Computed values

| Crystal | Space group | Case | Method | Remark | Calculated bandgap energy [eV] | expt. |
|---|---|---|---|---|---|---|
| Bi4 Ca1 Cd1 O12 | #6 | - | PBEsol | - | 0.36 | - |
| Co1 Si1 V1 | - | slab model of the (110) surface, thickness t ≈ 12 Å (ordered-cell indices) | LDA | - | 0.00 | - |
| Zr3TiSe8 | Pmm2 | sheet, 2 layers | HSE03 | doubtful: differences from other cells or methods may come from unequal k-meshes, smearings or other settings | 0.88 | - |
| Mo1 Ni2 Pt2 Ti1 | #8 | (010) surface plane, 6.8-Å-thick slab | LDA | - | 0.00 | - |
| Ga1 In1 N2 | #26 | (010) surface plane, 11.7-Å-thick slab | HSE06@PBE | - | 1.43 | In0.5Ga0.5N (alloy, wurtzite, P63mc): band gap = 1.75 eV (film, 295 K, optical absorption) |
| alpha-tin | - | (110) surface plane, d_slab = 11.6 Å, hydrogen termination | PBE | doubtful: the gap is so narrow that the bands may be crossed or inverted | 0.10 | bulk Sn (Fd-3m): band gap = 0 eV (at an unstated temperature) |
| B1 H1 In1 O9 P2 Rb1 | #2 | - | HSE06@PBE | - | 5.92 | - |
| Al2B3P5 | Cm | (010) surface, 6.8 Å film | HSE06@PBE | - | 1.49 | - |
| MnAl | P4/mmm | - | LDA | - | 0.00 | - |
| Ge1 Ru2 Si1 | #123 | - | PBEsol | - | 0.00 | RuSi0.5Ge0.5 (alloy, P213): band gap = 0.2 eV (electrical transport) |
| Al1 Ga1 In2 Sb4 | #121 | - | PBE0 | - | 1.63 | - |
| Si3As3N | P63/m | (0001) surface, 7.7 Å film | HSE06@PBE | - | 1.12 | - |
| half-Heusler TiIrSb | - | - | r2SCAN | - | 1.09 | optical gap = 2.4 eV (diffuse reflectance) |
| rock-salt RbCl | Fm-3m | (001) surface, 6.5 Å film | LDA | - | 4.66 | bulk RbCl (rocksalt, Fm-3m): band gap = 8.2 eV (80 K, direct, Γ15(3/2)-Γ1 interband threshold, optical absorption) |
| zirconium tetrabromide | #13 | - | HSE06 | - | 3.78 | - |
| wurtzite gallium arsenide | - | (11-20) surface plane, 8.1-Å-thick slab | PBE0@PBE | - | 2.75 | GaAs (phase not stated): band gap = 1.43 eV (low-temperature grown) |